Computed values

- monoclinic W4SSe7 (space group Cm): SevenNet-l3i5+D3(BJ) (machine-learned potential) volume 19.4 Å³ per atom
- cubic NbLi3Te4 (space group P-43m): DFT-PBEsol volume 34.7 Å³ per atom
- 2H-WSSe: PET-OMat-S+D3(BJ) (machine-learned potential) volume 18.7 Å³ per atom
- Y2InGa9N12 (space group P1): DFT (r2SCAN) volume 12.7 Å³ per atom
- KRbMg4As2S2 (space group C222): PET-MAD-S 1.6 (machine-learned potential) volume 29.9 Å³ per atom
- monoclinic V2CaO6 (space group C2/m): DFT-PBE volume 15.7 Å³ per atom
- cubic WNb (space group Pm-3m): DFT-PBE volume 17.0 Å³ per atom
- orthorhombic Au3Na2 (space group Immm): PET-MAD-S 1.6 (machine-learned potential) volume 22.5 Å³ per atom
- β-HgS (space group F-43m): SCAN volume 25.8 Å³ per atom [expt.: volume = 25.05 Å³/atom (diffraction)]
- NbMo5 (space group Cmmm): PET-MAD-S 1.6 (machine-learned potential) volume 16.1 Å³ per atom
- hexagonal WHfN2 (space group P-6m2): DFT-PBEsol volume 10.8 Å³ per atom
- Ni7PtGeSi3 (space group Pm): DFT-PBE volume 11.9 Å³ per atom
- AlGa3O6 (space group Cm): DFT-PBEsol volume 10.2 Å³ per atom
- monoclinic Ga3InAl2N6 (space group C2/m): DFT-PBE volume 9.9 Å³ per atom
- trigonal SiSe2 (space group P3121): DFT-PBEsol volume 24.8 Å³ per atom [expt.: SiSe2 (Ibam): volume = 28.28 Å³/atom (diffraction)]
- rhombohedral Bi2Te3 (space group R-3m): GFN1-xTB (tight binding) volume 30.6 Å³ per atom [expt.: volume = 33.95 Å³/atom (diffraction)]
- diamond-cubic Ge: DFT (r2SCAN) volume 22.9 Å³ per atom [expt.: volume = 22.63 Å³/atom (diffraction)]
- AlN (space group F-43m): DFT-PBE volume 10.7 Å³ per atom [expt.: AlN (P63mc): volume = 10.43 Å³/atom (diffraction)]
- Lu2GaAlO6 (space group C2/m): DFT-PBE volume 11.2 Å³ per atom
- wurtzite MgTe (space group P63mc): MACE-MPA-0 (machine-learned potential) volume 34.5 Å³ per atom [expt.: volume = 33.00 Å³/atom (diffraction)]
- monoclinic Si3Ge (space group Cc): GFN1-xTB (tight binding) volume 20.8 Å³ per atom
- triclinic Al2Ga3InP2As4 (space group P1): GFN1-xTB (tight binding) volume 23.0 Å³ per atom
- cubic Sn4Ge3C (space group P-43m): DFT-PBE volume 26.0 Å³ per atom
- Si2GeSn (space group Pmm2): PET-OMAD-S (machine-learned potential) volume 23.9 Å³ per atom
- trigonal NbV2C3 (space group P-3m1): MACE-MPA-0 (machine-learned potential) volume 9.8 Å³ per atom
- orthorhombic Pd3PtGe4 (space group Cmc21): DFT-PBEsol volume 15.9 Å³ per atom
- trigonal In3SbPAs (space group P3m1): PET-OMAD-S+D3(BJ) (machine-learned potential) volume 28.3 Å³ per atom
- ScTaO4 (space group I-4m2): DFT (r2SCAN) volume 13.2 Å³ per atom
- hexagonal close-packed Al: EAM (force field) volume 16.8 Å³ per atom [expt.: Al (Fm-3m): volume = 16.60 Å³/atom (diffraction)]
- tetragonal CsHF2: PET-MAD-S 1.6+D3(BJ) (machine-learned potential) volume 17.8 Å³ per atom
- monoclinic Cu2GeS3 (space group Cc): DFT-PBEsol volume 18.1 Å³ per atom
- CdZnSe2 (space group P3m1): Stillinger-Weber (force field) volume 25.1 Å³ per atom